Calculated properties

When Cd3Zn3SeTe5 in P3m1 is calculated with HSE06@PBE, the computed widest DOS gap near the Fermi level E_F is 0.989 eV and the computed occupied-unoccupied gap is 0.989 eV.
We ran hybrid DFT (HSE06) on a neutral Ge-on-Hf antisite in HfZrGe2O8 in Pm (48-atom cell) and found that its computed widest DOS gap near the Fermi level E_F is 3.689 eV and its computed occupied-unoccupied gap is 3.689 eV.
When a neutral vacancy on the Al sublattice (next to 2 As and 2 P) in ordered Ga0.75Al0.25P0.75As0.25 in No. 25 (supercell of 32 atoms) is calculated with SOGGA, the computed widest DOS gap near the Fermi level E_F is 0.750 eV and the computed occupied-unoccupied gap is 0.000 eV.
When a neutral vacancy on the P sublattice (site 1 of 2) in BaCdP2O7 in No. 2 (supercell of 44 atoms) is calculated with hybrid DFT (HSE06), the computed widest DOS gap near the Fermi level E_F is 3.508 eV, the computed occupied-unoccupied gap is 3.508 eV, the cell spin magnetic moment is 1 Bohr magnetons and the maximum site-projected spin moment is 0.323 Bohr magnetons.
We ran DFT (r2SCAN) on CsCoC4O4 in No. 82 and found that its computed widest DOS gap near the Fermi level E_F is 4.130 eV and its computed occupied-unoccupied gap is 4.130 eV.
When neutral H in an interstitial position in In3Al4As7 in No. 8 (supercell of 42 atoms) is calculated with DFT (r2SCAN), the computed widest DOS gap near the Fermi level E_F is 1.196 eV and the computed occupied-unoccupied gap is 0.000 eV.
We ran LAK on Pb3Sn3SSe5 in No. 156 and found that its computed widest DOS gap near the Fermi level E_F is 0.509 eV and its computed occupied-unoccupied gap is 0.509 eV.
We ran DFT-PBEsol on Ti2GeO6 in No. 15 and found that its computed widest DOS gap near the Fermi level E_F is 3.835 eV and its computed occupied-unoccupied gap is 3.835 eV.
We ran hybrid DFT (HSE06) on a S dopant on an O site (6-fold site) in Ca4O3F2 in No. 12 (1/9 substitution) and found that its computed widest DOS gap near the Fermi level E_F is 4.868 eV and its computed occupied-unoccupied gap is 4.868 eV.
When YSc4InN6 in No. 164 is calculated with MS1, the computed widest DOS gap near the Fermi level E_F is 0.774 eV and the computed occupied-unoccupied gap is 0.774 eV.
We ran evGW@r2SCAN on NaBa4B3N6 in No. 229 and found that its computed widest DOS gap near the Fermi level E_F is 3.655 eV and its computed occupied-unoccupied gap is 3.655 eV.
When Cd substituting for Zn in ZnAl2O4 spinel in Fd-3m (1 in 8) is calculated with hybrid DFT (HSE06), the computed widest DOS gap near the Fermi level E_F is 5.731 eV and the computed occupied-unoccupied gap is 5.731 eV.
When a Ce dopant on a La site (site 2 of 2) in NaLa2NbO6 in No. 146 (1/6 substitution) is calculated with HSE12 (remark: doubtful), the computed widest DOS gap near the Fermi level E_F is 4.254 eV.
We ran hybrid DFT (HSE06) on a W dopant on a Cr site (site 1 of 2) in Ag2Cr2O7 in No. 2 (1/8 substitution) (remark: doubtful: the cells may differ in a second way, such as a distortion that only some of them made, so their differences needn't come from the stated change) and found that its computed widest DOS gap near the Fermi level E_F is 2.330 eV and its computed occupied-unoccupied gap is 2.330 eV.
When a Lu dopant on a Hf site in HfSi2C3 in No. 44 (1/9 substitution) is calculated with DD-r2SCANH, the computed widest DOS gap near the Fermi level E_F is 0.463 eV, the computed occupied-unoccupied gap is 0.460 eV, the cell spin magnetic moment is 1 Bohr magnetons and the maximum site-projected spin moment is 0.212 Bohr magnetons.
When a Cu dopant on a Ca site in Ca3PBr3 in No. 221 (doped with 4.76% copper) is calculated with DFT (r2SCAN), the computed widest DOS gap near the Fermi level E_F is 1.646 eV and the computed occupied-unoccupied gap is 0.203 eV.
When a neutral vacancy on the Al sublattice (site 2 of 2) in Lu3AlO6 in No. 148 (supercell of 40 atoms) is calculated with hybrid DFT (HSE06), the computed widest DOS gap near the Fermi level E_F is 5.458 eV, the cell spin magnetic moment is 3 Bohr magnetons and the maximum site-projected spin moment is 0.403 Bohr magnetons.
When SrV4O10 in No. 2 is calculated with hybrid DFT (HSE06) (remark: doubtful), the computed widest DOS gap near the Fermi level E_F is 2.686 eV.
We ran rev-vdW-DF2 on a P dopant on a N site (site 3 of 4) in Sr2NbN3 in No. 15 (1/12 substitution) and found that its computed widest DOS gap near the Fermi level E_F is 1.980 eV and its computed occupied-unoccupied gap is 1.980 eV.
We ran HISS on Al substituting for Mo in scheelite-type CaMoO4 in I41/a (25% Al) (remark: doubtful) and found that its computed widest DOS gap near the Fermi level E_F is 2.050 eV. Measurements on undoped CaMoO4 (tetragonal scheelite, I41/a) find a band gap of 3.79 eV (powder, UV-vis diffuse reflectance).
When a Bi dopant on a Te site in Ag2HgGeS3Te in No. 8 (1/4 substitution) is calculated with HISS, the computed widest DOS gap near the Fermi level E_F is 0.942 eV, the computed occupied-unoccupied gap is 0.942 eV, the cell spin magnetic moment is 1 Bohr magnetons and the maximum site-projected spin moment is 0.303 Bohr magnetons.
We ran hybrid DFT (HSE06) on Ba substituting for K in KICl2 in P63/mmc (1 in 8) and found that its computed widest DOS gap near the Fermi level E_F is 2.737 eV and its computed occupied-unoccupied gap is 0.000 eV.
When Sr2YAsO6 in No. 148 is calculated with hybrid DFT (HSE06), the computed widest DOS gap near the Fermi level E_F is 5.742 eV and the computed occupied-unoccupied gap is 5.742 eV.
When a neutral vacancy on the Bi sublattice (site 2 of 3) in Ba5Bi3O in No. 69 (supercell of 36 atoms) is calculated with hybrid DFT (HSE06), the computed widest DOS gap near the Fermi level E_F is 0.494 eV.
We ran PBE0-1/3 on AgNCO in No. 11 and found that its computed widest DOS gap near the Fermi level E_F is 5.929 eV and its computed occupied-unoccupied gap is 5.929 eV.
When a P dopant on a vanadium site (5-fold site) in LiV3O8 in No. 11 (1/12 substitution) is calculated with SG4, the computed widest DOS gap near the Fermi level E_F is 1.428 eV and the computed occupied-unoccupied gap is 1.428 eV.
We ran hybrid DFT (HSE06) on a neutral Hg-on-Cd antisite (site 1 of 4) in MgCd4HgS6 in No. 8 (supercell of 36 atoms) and found that its computed widest DOS gap near the Fermi level E_F is 2.007 eV and its computed occupied-unoccupied gap is 2.007 eV.
We ran optB86b-vdW on a neutral vacancy on the Ga sublattice (site 2 of 7) in Ga7P4AsSb2 in No. 8 (supercell of 28 atoms) and found that its computed widest DOS gap near the Fermi level E_F is 0.386 eV and its computed occupied-unoccupied gap is 0.000 eV.
When an I dopant on a Te site in BeTe in No. 136 (1/16 substitution) is calculated with PBEsol+D3, the computed widest DOS gap near the Fermi level E_F is 1.925 eV and the computed occupied-unoccupied gap is 0.000 eV. Experimentally, undoped BeTe (zinc blende, F-43m) has a band gap of 2.8 eV (300 K, indirect, optical reflection).
We ran DFT-PBEsol on a Si dopant on a S site in GeS2 in No. 122 (1/20 substitution) and found that its computed widest DOS gap near the Fermi level E_F is 1.064 eV and its computed occupied-unoccupied gap is 1.064 eV. In experiments on undoped GeS2 (phase not stated), the band gap is 3.4 eV.
When a neutral O self-interstitial in Sr3Al2Hf3O12 in No. 146 (supercell of 40 atoms) is calculated with DD-RSH-CAM (remark: doubtful: the cells may differ in a second way, such as a distortion that only some of them made, so their differences needn't come from the stated change), the computed widest DOS gap near the Fermi level E_F is 7.106 eV and the computed occupied-unoccupied gap is 7.106 eV.
When CuGaW2O8 in C2/c is calculated with TASK, the computed widest DOS gap near the Fermi level E_F is 0.952 eV and the computed occupied-unoccupied gap is 0.952 eV.